Simulation summary

According to PBEsol, ZnGeCSe in I212121 has a lattice constant a of 4.922 Å, a lattice constant b of 5.104 Å and a lattice constant c of 10.61 Å.
At the PBEsol level, a (10-10) film of Ti2Ga (about 8 Å thick) shows a lattice constant a of 4.475 Å, a lattice constant b of 5.387 Å, a mean distance to the nearest neighbour of 2.571 Å and a height between the outermost atoms of 6.458 Å.
According to PBE, Fe4PtNi3 in Cmmm has a lattice constant a of 5.135 Å, a lattice constant b of 7.302 Å and a lattice constant c of 5.147 Å.
According to PBEsol, AlGaZnO4 in Cm has a lattice constant a of 5.411 Å, a lattice constant b of 3.123 Å, a lattice constant c of 8.755 Å, a density of 5.186 g/cm³, a mean distance to the nearest neighbour of 1.925 Å and a mean distance from Al to its 6 nearest neighbours of 2.018 Å.
According to PBEsol, a Ga_{Sn} center (site 3 of 4) in SnSi2 in Cm (1 out of 12) has a lattice constant a of 15.15 Å, a lattice constant b of 4.035 Å, a lattice constant c of 9.788 Å, a mean distance from the doped site to its 4 nearest neighbours of 2.461 Å and a change in volume per atom of -1.347 %.
At the PBEsol level, a P_{Se} center (next to 2 Mo and 1 W) in a sheet of ordered W0.5Mo0.5Se2 (1 out of 24) shows a lattice constant a of 3.263 Å, a lattice constant b of 5.654 Å, a height between the outermost atoms of 3.412 Å, a mean distance from the doped site to its 3 nearest neighbours of 2.438 Å and a change in area per atom of -0.388 %.
At the r2SCAN level, a sheet of PtPdSe2S2 shows a lattice constant a of 5.563 Å, a lattice constant b of 5.696 Å, a mean distance to the nearest neighbour of 2.283 Å, a height between the outermost atoms of 1.394 Å and a mean distance from S to its 3 nearest neighbours of 2.303 Å.
According to PBE, an As_{Si} center (site 3 of 4) in CoNi3Si8 in R-3m (As doping level: 4.17%) has a lattice constant a of 3.840 Å, a lattice constant c of 37.67 Å, a mean distance from the doped site to its 4 nearest neighbours of 2.399 Å and a change in volume per atom of 1.273 %.
According to PBEsol, InGaNSb in P3m1 has a lattice constant a of 3.875 Å and a lattice constant c of 6.588 Å.
At the PBE level, rubidium on the potassium site in K2WCl6 in Fm-3m, No. 225 (substitution level 1/8) shows a lattice constant a of 10.02 Å, a mean distance from the doped site to its 12 nearest neighbours of 3.575 Å and a change in volume per atom of 0.786 %.
According to PBE, a Cl_{Te} center (next to 1 Al and 3 Cr) in CuCr4AlTe8 in I-4m2 (1 out of 16) has a lattice constant a of 8.060 Å, a lattice constant c of 11.37 Å, a mean distance from the doped site to its 4 nearest neighbours of 2.944 Å and a change in volume per atom of 0.288 %.
According to PBE, anti-NiAs-type NbN has a lattice constant a of 2.985 Å and a lattice constant c of 5.564 Å. When it is measured, a = 2.968, c = 5.548 Å (hexagonal).
At the PBEsol level, O'3-NaNiO2 in C2/m shows a lattice constant a of 5.355 Å, a lattice constant b of 2.830 Å and a lattice constant c of 5.518 Å. Experimentally, it has a = 5.321, b = 2.844, c = 5.582 Å (powder diffraction, on the paper's own axes).
According to PBEsol, a (100) slab of Ti2WSi6 (~8 Å thick ({001} of the parent tetragonal lattice)) has a lattice constant a of 3.130 Å, a lattice constant b of 9.782 Å, a mean distance to the nearest neighbour of 2.492 Å and a height between the outermost atoms of 6.320 Å.
At the PBEsol level, B11 ZrAg shows a lattice constant a of 3.445 Å, a lattice constant c of 6.530 Å, a density of 8.531 g/cm³, a mean distance to the nearest neighbour of 2.877 Å and a shortest distance between two atoms of 2.850 Å. In experiments on it, a = 3.471, c = 6.603 Å (B11).
According to PBE+D3(BJ), N substituting for S (site 2 of 3) in Mo2S3Se in P3m1 (1 in 12) has a lattice constant a of 3.169 Å, a lattice constant c of 12.13 Å, a mean distance from the doped site to its 3 nearest neighbours of 2.009 Å and a change in volume per atom of -1.566 %.
According to PBEsol, Ge7C in P3m1 has a lattice constant a of 3.822 Å and a lattice constant c of 12.72 Å.
According to PBE, a Zn_{In} center (next to 3 As and 1 P) in ordered InP0.6As0.4 in Imm2 (Zn doping level: 10%) has a lattice constant a of 4.239 Å, a lattice constant b of 21.22 Å, a lattice constant c of 5.954 Å, a mean distance from the doped site to its 4 nearest neighbours of 2.465 Å and a change in volume per atom of -2.609 %.
At the PBEsol level, NiCO3 in R-3c shows a lattice constant a of 4.575 Å and a lattice constant c of 14.47 Å. In experiments on it, a = 4.598, c = 14.723 Å (calcite type, 299 K, X-ray diffraction).
According to PBEsol, Ba3TiFe2O9 in P-3m1 has a lattice constant a of 5.612 Å and a lattice constant c of 13.63 Å.
At the PBEsol level, an Al_{Si} center (site 2 of 3) in GeSi5 in I-4m2 (1 out of 25) shows a lattice constant a of 3.887 Å, a lattice constant c of 16.39 Å, a mean distance from the doped site to its 4 nearest neighbours of 2.433 Å and a change in volume per atom of 0.894 %.
At the r2SCAN level, ordered In0.5Ga0.5Te in R-3m shows a lattice constant a of 4.292 Å and a lattice constant c of 20.87 Å.
According to PBEsol, Mg3Zn4O7 in R3m has a lattice constant a of 3.231 Å and a lattice constant c of 55.12 Å.
According to PBEsol, Sc substituting for Mo in BaMoO3 in Cmmm (under +2% of biaxial strain in the (110) plane (on the ordered crystal's own axes), 16.7% Sc) has a lattice constant a of 5.625 Å, a lattice constant b of 5.786 Å, a lattice constant c of 4.091 Å, a mean distance from the doped site to its 6 nearest neighbours of 2.097 Å and a change in volume per atom of 0.908 %.
At the PBE level, a P_{N} center (site 2 of 2) in HfTi2N3 in Immm (P doping level: 6.67%) shows a lattice constant a of 3.112 Å, a lattice constant b of 4.436 Å, a lattice constant c of 9.385 Å, a mean distance from the doped site to its 6 nearest neighbours of 2.373 Å and a change in volume per atom of 3.994 %.
At the PBE level, a B_{C} center (site 1 of 2) in Si6GeC5 in P31m (1 out of 15) shows a lattice constant a of 5.603 Å, a lattice constant c of 5.361 Å, a mean distance from the doped site to its 4 nearest neighbours of 1.964 Å and a change in volume per atom of 0.990 %.
At the PBE level, ordered Hf0.75Zr0.25O2 in P1 shows a lattice constant a of 5.076 Å, a lattice constant b of 5.108 Å and a lattice constant c of 5.301 Å.
According to PBEsol, an O_{N} center in w-AlN (O doping level: 5.56%) has a lattice constant a of 3.118 Å, a lattice constant c of 5.014 Å, a mean distance from the doped site to its 4 nearest neighbours of 1.948 Å and a change in volume per atom of 0.881 %.
According to PBE, Ga3NPAs in P3m1 has a lattice constant a of 3.743 Å and a lattice constant c of 9.232 Å.
According to r2SCAN, ullmannite NiSbS has a lattice constant a of 5.933 Å, a density of 6.757 g/cm³, a mean distance to the nearest neighbour of 2.433 Å and a shortest distance between two atoms of 2.384 Å. As measured, it has a = 5.91 Å (ullmannite, X-ray diffraction) and a density of 6.65 g/cm³ (ullmannite, specific gravity of mineral).
At the r2SCAN level, Ti substituting for Sc (site 2 of 4) in Y2Sc5InN8 in C222 (20% Ti) shows a lattice constant a of 6.521 Å, a lattice constant b of 9.137 Å, a lattice constant c of 6.528 Å, a mean distance from the doped site to its 6 nearest neighbours of 2.208 Å and a change in volume per atom of -2.486 %.
At the PBEsol level, PbCrO4 in Cmmm shows a lattice constant a of 6.667 Å, a lattice constant b of 6.711 Å, a lattice constant c of 3.131 Å, a density of 7.661 g/cm³, a mean distance to the nearest neighbour of 1.949 Å and a shortest distance between two atoms of 1.892 Å. In the lab, PbCrO4 (crocoite, P21/c) shows a density of 6.12 g/cm³ (artificial).